Within DFT-r2SCAN, monoclinic Hf3Ti2Co2Pd13 in No. 12 is found to have a volume of 15.1 Å³ per atom.
Within the free ion's multiplets, SmAsS in Pnma is found to have a free f ion's effective moment at 300 K of 1.6 μB.
Experimentally, GaF3 (R-3c) has a cohesive energy of 4.35 eV per atom (heats of formation). α-gallium fluoride was studied in AFQMC on cohesion (with the RPA's size correction), where its cohesive energy by AFQMC equals 4.25 eV per atom and its share of the cohesive energy that comes from correlation equals 29 %.
CsCeCl3 in Pnma was studied in r2SCAN+U, where its lead of the best altermagnetic order over the best other equals -39.8 meV per magnetic atom.
In experiments on TiO (Fm-3m), the volume is 9.89 Å³/atom (diffraction). Within r2SCAN+U, rhombohedral titanium monoxide (TiO) in No. 148 is found to have a volume of 11.1 Å³ per atom.
Within DFT-r2SCAN, tetragonal Nb3In6Si in No. 113 is found to have an energy of formation of -0.13 eV per atom.
tetragonal Os3CuAl6 in No. 123 was studied in DFT-r2SCAN, where its density equals 9.72 g/cm³, its energy above competing phases equals 27 meV/atom, its cohesive energy equals 5.52 eV/atom and its states at Fermi level equals 0.15 per eV per atom.
monoclinic ZnSc2CrO6 in No. 14 was studied in r2SCAN+U, where its volume equals 11.0 Å³ per atom.
SrBe3O4 in P-62c was studied in DFT-r2SCAN, where its density equals 3.65 g/cm³, its energy above competing phases equals -10 meV/atom and its cohesive energy equals 6.06 eV/atom.
Within DFT-r2SCAN, rhombohedral Zr2Nb4Mn7 in No. 166 is found to have a volume of 16.1 Å³ per atom.
Ti8OsCu2Te in P-1 was studied in HSE06+D3, where its theoretical band gap equals 0.00 eV.
Within DFT-r2SCAN, monoclinic Na2AlO(BO3) in No. 14 is found to have an energy of formation of -2.61 eV per atom.
BaYCuO3 in C2/c was studied in DFT-r2SCAN, where its theoretical least direct gap equals 2.22 eV.
When CdTe (zincblende, F-43m) is measured, the formation enthalpy is -22.1 kcal/mol. orthorhombic cadmium telluride (CdTe) in No. 61 was studied in DFT-r2SCAN, where its energy of formation equals -0.54 eV per atom.
Within DFT-r2SCAN, CaHg2As2 in P-3m1 is found to have an energy of formation of -0.46 eV per atom.
Within HSE06 with spin-orbit coupling, MgHfS2 in P63/mmc is found to have an excess of the least direct gap over the band gap by HSE06 with spin-orbit coupling of 0.74 eV and a narrowing of HSE06's band gap by spin-orbit coupling of 0.02 eV.